Computed values

formula & symmetry & case & theory & remark & volume [Å³/atom] & measured \\
\hline
Hf2N7Ti3W2 & R3m & - & PET-OMat-S (machine-learned potential) & - & 10 & - \\
CaAu5Si2 & Immm & -1% uniaxial strain along [010] & PET-MAD-S 1.6 (machine-learned potential) & - & 19 & - \\
C6H11NO5 & P1 & 4 GPa & DFT-LDA & - & 7 & C6H11NO5 (P1) at ambient pressure: volume 8.15 Å³/atom (150 K, diffraction) \\
Cu9In4 & P-43m & 2.5 GPa & DFT (PBEsol) & - & 14 & - \\
Ga4Al3Sb2As5 & R3m & - & PET-OMAD-S (machine-learned potential) & - & 24 & - \\
Al2O4Zn spinel & - & - & DFT (PBEsol) & - & 9 & volume 9.44 Å³/atom (diffraction) \\
HfNiSi4Zr2 & Pm & -0.75% (010) biaxial strain & MACE-MPA-0 (machine-learned potential) & - & 16 & - \\
Au2Mo & Cmcm & - & r2SCAN meta-GGA & - & 17 & - \\
BeCuGaSe3 & Cc & +1% (001) biaxial strain & MACE-MPA-0 (machine-learned potential) & - & 21 & - \\
Gd2InNi2 & P4/mbm & - & MACE-MPA-0 (machine-learned potential) & - & 21 & - \\
AgInTe2 & P3m1 & +0.8% biaxial strain in the (0001) plane & DFT (PBEsol) & - & 34 & unstrained AgInTe2 (I-42d): volume 33.02 Å³/atom (diffraction) \\
Au3Co3In5Pd & P3m1 & - & DFT (PBEsol) & - & 19 & - \\
MgCdRh8Zn4Sn2 & I4/mmm & - & r2SCAN meta-GGA & - & 15 & - \\
Ag3La2Pd & Pmm2 & - & r²SCAN+rVV10 & - & 24 & - \\
RuFe8 & I4/mmm & - & DFT (PBEsol) & doubtful & 11 & - \\
NScTi2 & R3m & - & DFT (PBEsol) & - & 15 & - \\
LaCl3 & P63/mmc & - & SevenNet-0 (machine-learned potential) & - & 25 & - \\
Al2InO6Y & Cm & - & WC & - & 11 & - \\
Cu3Ga8Ir & Pm-3m & - & DFT (PBEsol) & - & 16 & - \\
Cr2Fe2PtNi3 & I4mm & - & r2SCAN meta-GGA & doubtful: it relaxed to a cell whose proportions differ from the given one's by over 8% & 12 & - \\
Cl6Li2Te & P-31m & P-31m-ordered, unlike-pair fraction 67% & DFT-LDA & - & 21 & - \\
O8Si3Sn & Cmmm & - & TM & - & 9 & - \\
HfO4Sn & P-4m2 & 9 GPa & DFT (PBEsol) & - & 11 & - \\
B2Ti3Zr & P-1 & +1.5% (100) biaxial strain & r2SCAN meta-GGA & - & 14 & - \\